Simulation summary

Task: estimate the PET-OMAD-S+D3(BJ) (machine-learned potential) result for S2Sn (I-42d, tetragonal).
Answer: G_VRH 13.92 GPa, Young's modulus (Voigt–Reuss–Hill average) 35.04 GPa, energy per atom referenced to the Fd-3m structure 152.9 meV/atom, Poisson's ratio (Voigt–Reuss–Hill average) 0.258, polycrystalline longitudinal elastic wave velocity vl 3.215 km/s and polycrystalline transverse sound velocity 1.835 km/s

Task: estimate the PBEsol result for GaN.
Answer: G_VRH 106.7 GPa, Young's modulus (Voigt–Reuss–Hill average) 269.4 GPa, single-crystal elastic constant C11 343.2 GPa, single-crystal elastic constant C12 127.7 GPa and single-crystal elastic constant C13 93.41 GPa
Measurements on it find a shear modulus of 123 GPa (isotropic average of measured elastic constants), a Young's modulus of 295 GPa (nanoindentation), a C11 of 390 GPa (wurtzite), a C12 of 145 GPa (wurtzite, single crystal, bulk) and a C13 of 106 GPa (wurtzite, single crystal, bulk).

Task: estimate the MACE-MPA-0 (machine-learned potential) result for Cd3SSe2 (I-4m2, tetragonal).
Answer: G_VRH 13.10 GPa, Young's modulus (Voigt–Reuss–Hill average) 35.63 GPa, single-crystal elastic constant C11 64.95 GPa, single-crystal elastic constant C12 24.04 GPa, single-crystal elastic constant C13 37.88 GPa and single-crystal elastic constant C33 51.02 GPa

Q: What does PET-OMat-S (machine-learned potential) give for Ag2GaInTe4 (Aem2, orthorhombic)?
A: The G_VRH is 12.68 GPa, the Young's modulus (Voigt–Reuss–Hill average) is 34.06 GPa, the ω_max(Γ) of the simulation cell is 203.2 cm^-1, the total energy with respect to the I-4-ordered phase is 29.76 meV/atom, the Poisson's ratio (Voigt–Reuss–Hill average) is 0.343 and the polycrystalline longitudinal elastic wave velocity vl is 3.071 km/s.